DFT results

BaCoF₄ in Cmc2₁, (001) in-plane biaxial strain of +1%; MACE-MPA-0 (machine-learned potential); volume per atom: 16.4 A^3/atom; vs lab value: unstrained BaCoF4 (Cmc21): volume = 15.02 Å³/atom (diffraction)
tetragonal hafnium oxide, strained +3% in shear between [001] and [100]; PET-OMat-S (machine-learned potential) (remark: without LO-TO splitting); highest optical phonon frequency at Γ: 661 1/cm; vs lab value: unstrained HfO2 (monoclinic, P21/c): highest zone-centre phonon = 774 cm⁻¹ (highest Raman-active mode, Raman spectroscopy)